Simulation summary

L10 FeNi in P4/mmm, -3% uniaxial strain along [110] | GGA-PBEsol (remark: without LO-TO splitting) | highest-frequency Γ mode without LO–TO splitting 302 cm-1
Mn3O4 in Fd-3m | GGA-PBEsol | volume 10 Å³ per atom; vs experiment: Mn3O4 (I41/amd): volume 11.21 Å³/atom (diffraction)
Au2ZnSiSe4 in I-4 | PET-OMat-S (machine-learned potential) (remark: without LO-TO splitting) | highest-frequency Γ mode without LO–TO splitting 361 cm-1
VZrCN in P4/mmm | GGA-PBEsol (remark: doubtful) | ΔHf -0.9 eV atom⁻¹
cubic BaZrO3, -2% equibiaxial strain in (111) | GGA-PBE (remark: without LO-TO splitting) | highest-frequency Γ mode without LO–TO splitting 521 cm-1; vs experiment: unstrained BaZrO3 (cubic perovskite, Pm-3m): highest zone-centre phonon 516 cm⁻¹ (single crystal, infrared reflectivity with Kramers-Kronig analysis)
VFe2Hf in Fm-3m | TPSS | magnetic moment per atom 0.3 Bohr magnetons per atom
HfGeO4 in I4_1/a, -3% equibiaxial strain in (001) | rev-vdW-DF2 | harmonic average of the effective mass of holes over crystal directions 1.423 m₀
open-framework Si (Si24) in Cmcm | LDA | arithmetic mean of the Voigt and Reuss shear moduli 47.84 GPa | isotropic Young's modulus in the Voigt–Reuss–Hill (VRH) scheme 120.6 GPa | energy relative to the diamond cubic phase 99.85 meV atom⁻¹ | Poisson's ratio (Voigt–Reuss–Hill average) 0.260 | empirical Vickers hardness estimate 7.224 GPa; vs experiment: Si (Fd-3m): shear modulus 65.97 GPa (298 K), Poisson's ratio 0.28 (298 K), Vickers hardness 11.7 GPa (175 g load); Si (phase not stated): Young's modulus 170 GPa (polycrystal, 298 K, polysilicon, uncertainty 10 GPa)
AgIn in P4/mmm, (100) biaxial strain, ε∥ = +1%, ε⊥ = 0 | GGA-PBEsol | min. optical phonon freq. at Γ (imag. as negative) 71.43 cm-1
GeSb2Se2Te2, nanosheet, biaxially strained in plane by +1.2% | HSEsol (remark: doubtful) | electron affinity (EA) 4.0 eV
Ga2O3 in R-3, uniaxial [0001] strain of -2.4% | PBE0@PBE | calculated direct gap Eg,dir 5.283 eV; vs experiment: unstrained Ga2O3 (β, C2/m): smallest direct gap 4.9 eV (ARPES)
TiO2 in P3_121 | rSCAN | calculated band gap Eg 3.9 eV; vs experiment: TiO2 (phase not stated): band gap 3.05 eV (above 800 K)
Zn3P2 in Pn-3m, under an applied pressure of 4 GPa | r²SCAN | volume 17 Å³ per atom; vs experiment: Zn3P2 (P42/nmc) at ambient pressure: volume 18.59 Å³/atom (diffraction)
PbC5 in P3m1 | rSCAN | N(E) within ~0.2 eV of EF 0.148 states/eV per atom
β-Lu2Si2O7, uniaxial [100] strain of +2.4% | PET-OMat-S (machine-learned potential) | energy difference ΔE with respect to the unstrained lattice 5.038 meV atom⁻¹ | σ_uniaxial (tensile > 0) 5.332 GPa
AlB5P6 in P-6m2 | PBE+D3(BJ) | ΔHf 0.4 eV atom⁻¹
CoAg2Cu in R3m, uniaxial [0001] strain of -3% | LDA | magnetic moment per atom 0.4 Bohr magnetons per atom
Ti2PBr in P-6m2, -1% equibiaxial strain in (0001) | AM05 | N(E) within ~0.2 eV of EF 0.545 states/eV per atom | average electron speed at the Fermi level 2.414 10⁵ m/s
beta-Ti | GGA-PBEsol | volume 17 Å³ per atom; vs experiment: volume 17.68 Å³/atom (298 K, diffraction)
ordered MoSSe0.25Te0.75 in Pm | HSE | calculated direct gap Eg,dir 1.515 eV
ordered Mg0.5Zn0.5O in P4/mmm, +3% axial strain along [110] at fixed cross-section | GGA-PBE | calculated band gap Eg 1.3 eV; vs experiment: Mg0.5Zn0.5O (alloy): band gap 4.5 eV (film, metastable solid solution)
half-Heusler TiCoAs in F-43m, +1.5% shear strain between [001] and [110] | PET-OMAD-S (machine-learned potential) | energy difference ΔE with respect to the unstrained lattice 0.921 meV atom⁻¹ | shear stress component 1.331 GPa
HfVSe4 in R-3m | SCAN | highest spin moment of any atom 1.998 μ_B
Co7Hg5C3 in Pmma | GGA-PBE | ΔHf 0.4 eV atom⁻¹